First-principles data

LiNbO3-type ZnSnO3 in R3c, Cu substituting for Sn, 1 in 8
functional: GGA-PBEsol
calculated largest Eg near the Fermi energy: 0.849 eV
calculated HOMO-LUMO gap: 0.000 eV
lab value: undoped ZnSnO3 (R3c): band gap 3.4 eV

monoclinic Ag₂HgBr₂I₂ in C2, #5, Cu on the Ag site (site 1 of 2), 1 of 10 replaced
functional: HISS
calculated largest Eg near the Fermi energy: 2.659 eV
calculated HOMO-LUMO gap: 2.659 eV

cubic ZrV₂O₇ in Pa3̄, #205
functional: HSE
calculated largest Eg near the Fermi energy: 4.050 eV
calculated HOMO-LUMO gap: 4.050 eV
lab value: optical gap 2.05 eV (ceramic, 298 K, UV-vis absorption)

tetragonal GeSi₅N₈ in I4̄, #82
functional: PBEsol+D3
calculated largest Eg near the Fermi energy: 3.649 eV
calculated HOMO-LUMO gap: 3.649 eV

NiS2, Ir substituting for Ni in a sheet, 1 in 8
functional: TASK
calculated largest Eg near the Fermi energy: 0.777 eV
calculated HOMO-LUMO gap: 0.000 eV

monoclinic ZnSnGe₂O₇ in C2, #5, Al on the Sn site, 1 of 4 replaced
functional: HSE
calculated largest Eg near the Fermi energy: 3.681 eV
calculated HOMO-LUMO gap: 0.339 eV
net spin magnetic moment per cell: 1 μ_B
maximum spin magnetic moment on a single atom: 0.191 μ_B

orthorhombic calcium tin oxide CaSnO₃ in Pnma, #62, Na on the Ca site, 1 of 8 replaced
functional: r²SCAN
calculated largest Eg near the Fermi energy: 3.117 eV
calculated HOMO-LUMO gap: 0.000 eV
lab value: undoped CaSnO3 (Pnma): band gap 4.6 eV (powder, diffuse reflectance)

orthorhombic Mg₂SnSiN₄ in P222₁, #17
functional: HSE
calculated largest Eg near the Fermi energy: 3.299 eV
calculated HOMO-LUMO gap: 3.299 eV